Computed values

MACE-MPA-0 (machine-learned potential) predicts that ScNbO<sub>4</sub> (space group Cmmm) ((010)-plane biaxial strain: +1.2%) has a volume per atom of 13 Å3/atom.
DFT (PBEsol) predicts that Al6P5As (space group P3m1) has a volume per atom of 21 Å3/atom.
r2SCAN meta-GGA predicts that NbMoN<sub>2</sub> (space group P-3m1) (under uniaxial strain of -1.5% in the [0001] direction) has a volume per atom of 10 Å3/atom.
DFT (PBE) predicts that CdS (space group P6<sub>3</sub>/mmc) has a volume per atom of 21 Å3/atom. Experimentally, CdS (F-43m) has a volume of 24.81 Å³/atom (diffraction).
DFT (PBE) gives K<sub>2</sub>AgAsI<sub>6</sub> (space group Fm-3m) (at p = 2 GPa) a volume per atom of 37 Å3/atom.
DFT (PBEsol) gives Ag<sub>3</sub>Cu<sub>4</sub>Al<sub>5</sub> (space group Cmm2) (at p = 20 GPa) a volume per atom of 13 Å3/atom.
SevenNet-0 (machine-learned potential) gives GaTaCGe (space group P3m1) (at p = 1.5 GPa) (remark: doubtful: it relaxed to a cell whose proportions differ from the given one's by over 8%) a volume per atom of 16 Å3/atom.
DFT (PBEsol) gives ordered Zr<sub>0.5</sub>Hf<sub>0.25</sub>Ti<sub>0.25</sub>O<sub>2</sub> (space group Immm) ((001)-plane biaxial strain: +0.8%) a volume per atom of 12 Å3/atom.
rev-vdW-DF2 predicts that FeCl2 (space group Fm-3m) (remark: not the ground state) has a volume per atom of 19 Å3/atom. Experiment gives FeCl2 (R-3m) a volume of 21.91 Å³/atom (diffraction).
DFT (PBEsol) gives CeGa<sub>2</sub> (space group P6/mmm) a volume per atom of 21 Å3/atom.
rev-vdW-DF2 gives patronite VS4 (space group C2/c) a volume per atom of 20 Å3/atom. In experiments on VS4 (C2/c), the volume is 20.99 Å³/atom (diffraction).
DFT (PBE) gives ordered Mg<sub>0.5</sub>Zn<sub>2.5</sub>As<sub>2</sub> (space group P-42m) a volume per atom of 22 Å3/atom.
DFT (PBE) gives SmNd<sub>2</sub>CoSi<sub>2</sub> (space group Pnma) a volume per atom of 24 Å3/atom.
DFT (PBE) gives D0a NbNi<sub>3</sub> ((001)-plane biaxial strain: -1%) a volume per atom of 12 Å3/atom. Experiment gives unstrained NbNi3 (Pmmn) a volume of 12.32 Å³/atom (diffraction).
r2SCAN meta-GGA predicts that Zr<sub>2</sub>CSn MAX phase ((0001)-plane biaxial strain: +0.75%) has a volume per atom of 18 Å3/atom.
r2SCAN meta-GGA gives Hf<sub>2</sub>ZrSnO<sub>8</sub> (space group Pmm2) a volume per atom of 11 Å3/atom.
PET-OMat-S (machine-learned potential) predicts that PbCdS<sub>2</sub> (space group P3m1) (at p = 1 GPa) has a volume per atom of 30 Å3/atom.
DFT (PBE) gives ZnCdSe2 (space group P3m1) (+2.4% biaxial strain in the (0001) plane) a volume per atom of 27 Å3/atom.
MACE-MPA-0+D3(BJ) (machine-learned potential) predicts that 1T-HfS<sub>2</sub> (space group P-3m1) has a volume per atom of 22 Å3/atom.
r2SCAN meta-GGA predicts that Nb<sub>2</sub>Ru<sub>4</sub>CuAl<sub>3</sub> (space group Amm2) ((010)-plane biaxial strain: -0.8%) has a volume per atom of 14 Å3/atom.
SevenNet-0+D3(BJ) (machine-learned potential) predicts that PbTiO<sub>3</sub> (space group P4mm) has a volume per atom of 13 Å3/atom. In experiments on it, the volume is 12.62 Å³/atom (298 K, diffraction).
optB88-vdW predicts that ordered WReSe<sub>3.5</sub>Te<sub>0.5</sub> (space group Pm) has a volume per atom of 22 Å3/atom.
DFT (PBE) predicts that Li2Zn2PAs (space group R3m) (+3.6% biaxial strain in the (0001) plane) has a volume per atom of 18 Å3/atom.
Stillinger-Weber (force field) gives ordered Cd<sub>0.5</sub>Zn<sub>0.5</sub>Se<sub>0.5</sub>Te<sub>0.5</sub> (space group P3m1) a volume per atom of 28 Å3/atom.